- ZnMgO2 in P3m1, No. 156: GW (G0W0 from PBE) calculated E_g^dir 3.417 eV [observed: ZnMgO2 (alloy, P63mc): band gap 4.5 eV (film)]
- Hg2SSe in P3m1, -1% uniaxial strain along [0001]: PBEsol volume per atom 27.2 Å³ per atom
- Sn4Ni3Pd in Pm, No. 6, (100) plane strained biaxially by +2%: PBEsol volume per atom 17.2 Å³ per atom
- Li5Cl4Br in Immm, No. 71: PBE0@PBE calculated E_g^dir 7.669 eV
- SnPbSSe in R3m, No. 160: SCAN (remark: doubtful: it includes the strain energy of another functional's geometry) enthalpy of formation -0.49 eV atom⁻¹
- CrPdO2 delafossite, under +1.2% shear between [0001] and [1-100]: PBE (remark: not the ground state) ⟨d_NN⟩ 1.994 Å, minimum first-shell distance around Cr 1.983 Å, longest Cr–X distance (X = first-shell neighbor) 1.985 Å
- γ-Fe2SiO4: PBEsol net magnetic moment μ 1.14 μB per atom
- IrSrPb2O6 in Fm-3m, No. 225: PBE mean density of states in a window of roughly ±0.2 eV centred on E_F 0.590 states/eV per atom
- rock-salt ZrN in Fm-3m: AM05 volume per atom 11.8 Å³ per atom [observed: volume 11.99 Å³/atom (diffraction)]
- Al2O3 in R-3: PBE (remark: doubtful: it includes the strain energy of another functional's geometry) relative total energy (C2/m phase taken as zero) 54.68 meV atom⁻¹
- HgZnTe2 in R3m: PET-MAD-S 1.6 (machine-learned potential) volume per atom 31.9 Å³ per atom
- NiTa2 in I4/mcm, No. 140, in the unit cell of Zr2Ni: r2SCAN mean density of states in a window of roughly ±0.2 eV centred on E_F 1.038 states/eV per atom